MgZn₃S₃Te (Pmn2₁) | r2SCAN+D4 | ε(0): 9
sodium cadmium orthophosphate (I4̄), +3% biaxial strain in the (100) plane, other dimensions held | r2SCAN | ε(0): 6
silicon(IV) oxide (I4̄) | PBEsol | ε(0): 4 [measured: SiO2 (amorphous, fused quartz): static permittivity = 3.9 (at 1 MHz)]
LaAuO₂ (R3̄m), at 8 GPa | PBEsol | ε(0): 12
KH₂SI (Pmma) | PBEsol | ε(0): 5
SrHSCl (P6₃mc) | r2SCAN | ε(0): 5
FrTl₂NbS₄ (I4̄2m), -0.8% uniaxial strain along [110] | r2SCAN | ε(0): 16
ordered ZnS₀.₆Te₀.₄ (C2) | r2SCAN | ε(0): 10
Cs₂Rb₂OIBr (I4mm) | r2SCAN | ε(0): 7
CdBe₄S₂Se₃ (Imm2), -3% uniaxial strain along [010] | PBEsol | ε(0): 9
potassium lanthanum sulfide (P6₃/mmc) | r2SCAN | ε(0): 12
RbCsSc₂Se₄ (P6̄m2), on the lattice of RbCsSc2S4 | PBEsol | ε(0): 13
Ba₄N₂FBr (R3̄m) | r2SCAN (remark: doubtful) | ε(0): 70
ZrAuGa (F4̄3m) | PBEsol (remark: doubtful) | ε(0): 25
Lu₅ScWO₁₂ (P1), on the lattice of YLu5WO12 | PBEsol | ε(0): 29
CaIrO3-type magnesium metagermanate, +2.25% uniaxial strain along [010] | PBEsol | ε(0): 23 [measured: unstrained MgGeO3 (Pbca): static permittivity = 6.8 (polycrystal, microwave dielectric measurement)]